K2LiIrCl6 (I4/m, no. 87)
functional: hybrid DFT (HSE06)
theoretical smallest direct gap: 3.274 eV
hole mass (harmonic mean over directions): 2.791 m_e
shear modulus (Hill average): 9.28 GPa
Young's modulus (Hill average): 24.79 GPa
elastic constant C11: 44.78 GPa
elastic constant C12: 14.54 GPa

ordered Ga0.5Al0.5N (R-3m, no. 166), uniaxially strained by +0.75% along [0001]
functional: DFT-PBEsol
energy relative to the unstrained cell: 0.772 meV/atom
uniaxial stress, positive in tension: 4.262 GPa

aluminum antimonide, under biaxial strain of +0.8% in the (110) plane
functional: DFT (r2SCAN)
remark: without LO-TO splitting
top optical phonon: 313 cm-1
experiment: unstrained AlSb (F-43m): highest zone-centre phonon 319 cm⁻¹ (infrared reststrahlen reflectivity)

GaAl6P3As4 (C2/m, no. 12)
functional: PET-OMat-S (machine-learned potential)
shear modulus (Hill average): 42.86 GPa
Young's modulus (Hill average): 109.9 GPa
Poisson's ratio (Hill average): 0.282
longitudinal speed of sound in a polycrystal: 5.824 km/s
transverse speed of sound in a polycrystal: 3.211 km/s
elastic Debye temperature: 407.9 K

Co2SnGe2 (P-3m1)
functional: vdW-DF-C09
volume: 15.5 Å³/atom

YAuS2 (R-3m, no. 166)
functional: DFT-PBEsol
remark: without LO-TO splitting
top optical phonon: 407 cm-1

ordered Ba0.5Sr0.5Al0.5Ga1.5O4 (P3, no. 143)
functional: DFT-PBEsol
mean electron mass: 0.36 m_e

MgCuO2 (P4/mmm, no. 123)
functional: MACE-MPA-0 (machine-learned potential)
lowest optical phonon at the zone centre (negative if imaginary): -220.9 cm⁻¹